Calculated properties

Q: What does AM05 give for ZrN (P63/mmc)?
A: The average volume per atom is 11.8 Å³ per atom.
In experiments on ZrN (Fm-3m), the volume is 11.99 Å³/atom (diffraction).

Task: estimate the DFT (LDA) result for MoSSe (P-6m2) (remark: doubtful: it includes the strain energy of another functional's geometry).
Answer: ΔHf -0.90 eV per atom

Q: What does GW (G0W0@PBE) give for LaAgO2 (R-3m) (P = 10 GPa)?
A: The calculated lowest direct bandgap is 3.734 eV.

Task: estimate the PET-MAD-S 1.6+D3(BJ) (machine-learned potential) result for GeSe2 (Ibam).
Answer: average volume per atom 29.1 Å³ per atom